When AlAgSe2 (I-42d) is measured, the band gap is 2.55 eV. G0W0 from r2SCAN predicts that chalcopyrite AlAgSe2 has a bandgap calculated with G0W0 of 2.62 eV.

r2SCAN gives Ca2PbSi3O9 (space group P-1) a hole polaron level above the VBM of 2.27 eV and a self-trapping energy for holes of 0.839 eV.

LDA gives A15 Nb3Si (space group Pm-3n) a shear modulus μ of 91 GPa and a Young's modulus (Y) of 237 GPa.

r2SCAN predicts that the (001) Ti4Ca23BaO32 surface (space group Cmmm) has a surface formation energy of 0.57 J m⁻².

HSE06 predicts that TiMg2O4 (space group P4122) has a calculated VBM–CBM gap of 5.24 eV.

r2SCAN+rVV10 gives Cd3HgS4 (space group P-43m) an atomic volume of 25.2 Å3/atom.

rev-vdW-DF2 predicts that BiTlO3 (space group Pna21) has a calculated direct band gap of 1.49 eV.

r2SCAN predicts that Pt5TlSi (space group P4/mmm) has a bulk modulus of 207 GPa.

r2SCAN gives double perovskite UMgSr2O6 an atomic volume of 13.8 Å3/atom.

PBEsol gives the (112) Cu2DyGe2 surface (space group I4/mmm) a workfunction of 4.42 eV.

the study of doping limits (r2SCAN, against HSE06's band edges) predicts that Cu2BaGeS4 (space group P3121) has an n-type doping limit below the conduction band minimum of 1.04 eV, an E_F − E_V at the p-type doping limit of 0.17 eV and a larger of the n-type and p-type doping limits of 1.04 eV.

r2SCAN gives Cr23C6-type Co23B6 a shear modulus μ of 82 GPa and a Young's modulus (Y) of 221 GPa.

r2SCAN+rVV10 gives Mg4AgIn7 (space group C2/m) a bulk modulus of 52 GPa.

r2SCAN gives the (201) CoFe2B2 surface (space group P4/mbm) a surface formation energy of 2.51 J m⁻².

rev-vdW-DF2 predicts that InScTe3 (space group R3m) has a theoretical density of 5.39 g/cm3 and a decomposition energy (negative if stable) of 24 meV/atom.

r2SCAN+D4 gives Hg2SiO4 (space group Fddd) a static dielectric constant of 9.7.

r2SCAN predicts that InAuO2 (space group R-3m) has an E_form of -1.17 eV atom⁻¹.

the study of adsorption in HSE06+D4 (starting from r2SCAN's structures) gives the (10-10) PdK2C2 surface (space group P-3m1) an energy change on hydrogen adsorption using the HSE06 hybrid functional with Grimme's D4 dispersion of 0.61 eV.

r2SCAN predicts that Ba3O2Br (space group P-3m1) has an atomic volume of 25.2 Å3/atom.

HSE06 predicts that Zr5K4O12 (space group P-3m1) has an E_form of -3.03 eV atom⁻¹.

r2SCAN predicts that InSbSe (space group Pm) has a net magnetization of 0.00 μB/atom.

rev-vdW-DF2 predicts that CdI (space group P-3m1) has an atomic volume of 37.6 Å3/atom.

When WNiO4 (P2/c) is measured, the formation enthalpy is -270.9 kcal/mol (298 K). r2SCAN+U+rVV10 predicts that wolframite WNiO4 has an E_form of -1.95 eV atom⁻¹.

HSE06 gives UBaSi2O8 (space group Cmcm) a calculated VBM–CBM gap of 4.64 eV.